Simulation summary

According to DFT (PBEsol), ZrTi2AgN (P4/mmm) has an average DOS within approximately ±0.4 eV of the Fermi level of 0.798 states/eV per atom.

At the MS2 level, Ba2CuAgGe6 (Amm2) shows an average DOS within approximately ±0.4 eV of the Fermi level of 0.270 states/eV per atom.

According to r2SCAN+D3(BJ), orthorhombic Mo1 Si8 V1 W2 (Pmmm, orthorhombic) has an average DOS within approximately ±0.4 eV of the Fermi level of 0.239 states/eV per atom.

According to r2SCAN+SOC, tetragonal Fe1 Mn4 (I4/m, tetragonal) (at 12 GPa) has an average DOS within approximately ±0.4 eV of the Fermi level of 0.860 states/eV per atom, a maximum atom-resolved spin moment of 2.193 μB and a maximum absolute site-resolved orbital moment m_orb of 0.030 μB.

According to DFT (r2SCAN), rhombohedral Hg5 Se8 Sn3 (R-3m, rhombohedral) has an average DOS within approximately ±0.4 eV of the Fermi level of 0.284 states/eV per atom.

According to DFT (r2SCAN), orthorhombic Au1 Cu4 In2 Sn1 (Pmm2, orthorhombic) has an average DOS within approximately ±0.4 eV of the Fermi level of 0.350 states/eV per atom and a highest phonon frequency at q = 0 for the cell used in the calculation of 242.6 cm⁻¹.

At the r2SCAN+rVV10+SOC level, In2GaNSb2 (P-4m2) shows an average DOS within approximately ±0.4 eV of the Fermi level of 0.214 states/eV per atom.

According to r2SCAN+rVV10, CoRh3S8 (R-3m) has an average DOS within approximately ±0.4 eV of the Fermi level of 0.800 states/eV per atom, a C11 of 112.1 GPa, a C12 of 82.82 GPa, a C13 of 24.23 GPa, a C33 of 83.36 GPa and a C44 of -8.57 GPa.

At the DFT (r2SCAN) level, Fe2PdAl3 (P-3m1) shows an average DOS within approximately ±0.4 eV of the Fermi level of 0.485 states/eV per atom, a highest phonon frequency at q = 0 for the cell used in the calculation of 373.3 cm⁻¹ and an energy of mixing ΔE_mix (reference states: FeAl and PdAl, both in space group Pm-3m) of -6.574 meV atom⁻¹.

At the optB88-vdW level, Ba3HfTi2P6 (C2/m) shows an average DOS within approximately ±0.4 eV of the Fermi level of 0.295 states/eV per atom and an energy of mixing ΔE_mix (reference states: BaTiP2 and BaHfP2, both in space group R-3m) of 5.623 meV atom⁻¹.

At the vdW-DF-cx level, AlB2-type vanadium diboride (P6/mmm, hexagonal) shows an average DOS within approximately ±0.4 eV of the Fermi level of 0.396 states/eV per atom.

At the DFT (r2SCAN) level, orthorhombic Ag1 Ga1 Zr1 (Amm2, orthorhombic) shows an average DOS within approximately ±0.4 eV of the Fermi level of 0.576 states/eV per atom and a highest phonon frequency at q = 0 for the cell used in the calculation of 226.4 cm⁻¹.

At the HISS+SOC level, monoclinic Ba2 Ca3 Mg6 Sr1 (C2/m, monoclinic) shows an average DOS within approximately ±0.4 eV of the Fermi level of 0.748 states/eV per atom and an energy of mixing ΔE_mix (reference states: BaCaMg2 and SrCaMg2, both in space group P4/mmm) of 0.240 meV atom⁻¹.

At the r2SCAN-L level, tetragonal Al2 Ru1 (P4/mmm, tetragonal) shows an average DOS within approximately ±0.4 eV of the Fermi level of 0.395 states/eV per atom.

At the PBEsol+SOC level, trigonal C4 Ge7 Sn1 (P3m1, trigonal) (+1% uniaxial strain along [11-20], other dimensions held) shows an average DOS within approximately ±0.4 eV of the Fermi level of 0.157 states/eV per atom.

According to DFT (PBEsol), NbRu2In (R-3m) (on the lattice of CrRu2In) has an average DOS within approximately ±0.4 eV of the Fermi level of 0.166 states/eV per atom and a highest phonon frequency at q = 0 for the cell used in the calculation of 269.1 cm⁻¹.

At the hybrid DFT (HSE06) level, orthorhombic As1 Co2 Ni2 P1 (Imma, orthorhombic) (remark: doubtful: the average over energy may be far from the value at the Fermi level itself, and can even change the other way) shows an average DOS within approximately ±0.4 eV of the Fermi level of 0.200 states/eV per atom.

At the DFT (r2SCAN) level, monoclinic Ba2 Cd1 Sn2 Zn1 (C2/m, monoclinic) shows an average DOS within approximately ±0.4 eV of the Fermi level of 0.275 states/eV per atom and a highest phonon frequency at q = 0 for the cell used in the calculation of 170.5 cm⁻¹.

At the AM05 level, tetragonal Ga2 Ta1 (P4/mmm, tetragonal) shows an average DOS within approximately ±0.4 eV of the Fermi level of 0.518 states/eV per atom.

According to DFT (r2SCAN), cubic lanthanum dihydride has an average DOS within approximately ±0.4 eV of the Fermi level of 0.299 states/eV per atom, a Drude plasma energy ħω_p averaged over directions of 3.966 eV and a (ρλ)_avg over directions of 17.40 10⁻¹⁶ Ω m². In the lab, LaH2 (Fm-3m) shows a plasma energy of 3.88 eV (film, ellipsometry).

According to optB88-vdW, orthorhombic Ca1 Ge1 Si1 Zn2 (Cmcm, orthorhombic) has an average DOS within approximately ±0.4 eV of the Fermi level of 0.252 states/eV per atom.

According to revTPSS, tetragonal Pb3 Sn1 (P-4m2, tetragonal) has an average DOS within approximately ±0.4 eV of the Fermi level of 0.255 states/eV per atom and a ΔE_mix vs. Fd-3m Sn and Fd-3m Pb of 24.25 meV atom⁻¹.

According to r2SCAN+rVV10, NbV5N3 (Cm) has an average DOS within approximately ±0.4 eV of the Fermi level of 0.568 states/eV per atom.

According to DFT (r2SCAN), orthorhombic B1 Ga3 In2 Sb6 (Pmm2, orthorhombic) has an average DOS within approximately ±0.4 eV of the Fermi level of 0.069 states/eV per atom.

At the DFT (PBEsol) level, cubic C1 Sc3 Sn1 (Pm-3m, cubic) shows an average DOS within approximately ±0.4 eV of the Fermi level of 0.457 states/eV per atom, a shear modulus (VRH average) of 87.66 GPa, a Young's modulus (Voigt–Reuss–Hill average) of 207.5 GPa, a C11 of 242.6 GPa, a C12 of 42.75 GPa and a C44 of 80.32 GPa.

At the DFT-LDA level, monoclinic Cd1 Co2 Ge2 (C2/m, monoclinic) shows an average DOS within approximately ±0.4 eV of the Fermi level of 0.924 states/eV per atom.

According to r2SCAN+D3(BJ)-ATM+SOC, tetragonal Ag1 Cu5 Pt2 (I4/mmm, tetragonal) has an average DOS within approximately ±0.4 eV of the Fermi level of 0.400 states/eV per atom.

According to DFT (PBEsol), tetragonal Co1 O1 Te1 (P4/nmm, tetragonal) (remark: doubtful: the run may have ended in a false, metastable or unconverged electronic or spin state) has an average DOS within approximately ±0.4 eV of the Fermi level of 1.016 states/eV per atom, a degree of spin polarisation around EF of -42.31 %, a highest phonon frequency at q = 0 for the cell used in the calculation of 427.1 cm⁻¹ and a maximum atom-resolved spin moment of 1.702 μB.

According to DFT (PBEsol), cubic Ir1 Nb6 Sn1 (Pm-3, cubic) has an average DOS within approximately ±0.4 eV of the Fermi level of 1.032 states/eV per atom, a shear modulus (VRH average) of 85.39 GPa, a Young's modulus (Voigt–Reuss–Hill average) of 224.9 GPa, a highest phonon frequency at q = 0 for the cell used in the calculation of 250.5 cm⁻¹, a Poisson's ratio (Voigt–Reuss–Hill average) of 0.317 and an isotropic aggregate VP of 5.537 km/s.

At the HISS level, AlB2-type HfB2 (P6/mmm) shows an average DOS within approximately ±0.4 eV of the Fermi level of 0.083 states/eV per atom.

At the optB88-vdW level, Ca4La4IrRu (I4/mmm) shows an average DOS within approximately ±0.4 eV of the Fermi level of 0.924 states/eV per atom.

According to mBEEF, Mg3Pd3Zn2 (Immm) has an average DOS within approximately ±0.4 eV of the Fermi level of 0.244 states/eV per atom.